Simulation summary

Mg2Ga2S2Se3 [P-3m1, #164] by HSE06+D3 -> length of lattice vector a 3.815 Å, c-axis lattice parameter 15.75 Å, crystallographic density Dx 4.091 g/cc, average nearest-neighbor distance 2.386 Å
SiC [P42/mnm, #136] by HSE06 hybrid DFT -> length of lattice vector a 5.282 Å, c-axis lattice parameter 3.073 Å, crystallographic density Dx 3.106 g/cc, average nearest-neighbor distance 1.857 Å [measured: SiC (2H wurtzite, P63mc): density = 3.2 g/cm³ (single crystal, X-ray density, X-ray diffraction)]
ordered Mg0.5Zn0.5Se [P-4m2, #115], at 6 GPa by r2SCAN meta-GGA -> length of lattice vector a 3.974 Å, c-axis lattice parameter 5.675 Å, crystallographic density Dx 4.588 g/cc, average nearest-neighbor distance 2.423 Å, shortest Se–neighbor distance in the first coordination shell 2.404 Å, largest Se–ligand distance in the first coordination shell 2.480 Å
AsSeCl [P3m1, #156], -1.5% biaxial strain in the (0001) plane by HSE06+D3 -> length of lattice vector a 3.640 Å, c-axis lattice parameter 6.224 Å, crystallographic density Dx 4.402 g/cc, average nearest-neighbor distance 2.600 Å, shortest Se–neighbor distance in the first coordination shell 2.557 Å, largest Se–ligand distance in the first coordination shell 2.557 Å
MgY2S3 [P-3m1] by r2SCAN meta-GGA -> length of lattice vector a 3.821 Å, c-axis lattice parameter 9.551 Å, crystallographic density Dx 4.102 g/cc, average nearest-neighbor distance 2.662 Å
SiO2 [C2221, #20], +1.5% uniaxial strain along [001] by r2SCAN meta-GGA -> length of lattice vector a 4.963 Å, lattice parameter b 8.777 Å, c-axis lattice parameter 8.334 Å, crystallographic density Dx 2.199 g/cc, average nearest-neighbor distance 1.608 Å, shortest O–neighbor distance in the first coordination shell 1.604 Å [measured: SiO2 (C2221): a = 5.034, b = 8.755, c = 8.212 Å (diffraction, on the paper's own axes); unstrained SiO2 (α-tridymite, C2221): density = 2.26 g/cm³]
ordered In0.2Ga0.8P0.4Sb0.6 [R3m, #160], at 1 GPa by r2SCAN meta-GGA -> length of lattice vector a 4.190 Å, c-axis lattice parameter 51.35 Å, crystallographic density Dx 5.238 g/cc, average nearest-neighbor distance 2.486 Å, shortest In–neighbor distance in the first coordination shell 2.560 Å, largest In–ligand distance in the first coordination shell 2.818 Å
ordered Sc0.5Al0.5N [P2/m, #10] by r2SCAN meta-GGA -> length of lattice vector a 5.261 Å, lattice parameter b 3.033 Å, c-axis lattice parameter 7.435 Å, crystallographic density Dx 4.198 g/cc, average nearest-neighbor distance 2.098 Å, β angle of the conventional unit cell 90.42 °